Calculated properties

| Crystal | Space group | Case | Theory | Result | observed |
|---|---|---|---|---|---|
| FeSbO4 | I4_1md, #109 | using the FeBiO4 cell parameters | GGA-PBEsol | spectral reflectance at 589 nm 27.89 %; index of refraction n for 589 nm light 2.695; Im(ñ) at 589 nm 1.139; index of refraction n for 193 nm light 1.486; Im(ñ) at 193 nm 1.119 | - |
| Heusler ZrCo2Sn | Fm-3m, #225 | - | HSEsol | net magnetization 0.52 Bohr magnetons per atom | saturation moment per atom = 0.45 μB (polycrystal, SQUID magnetometry) |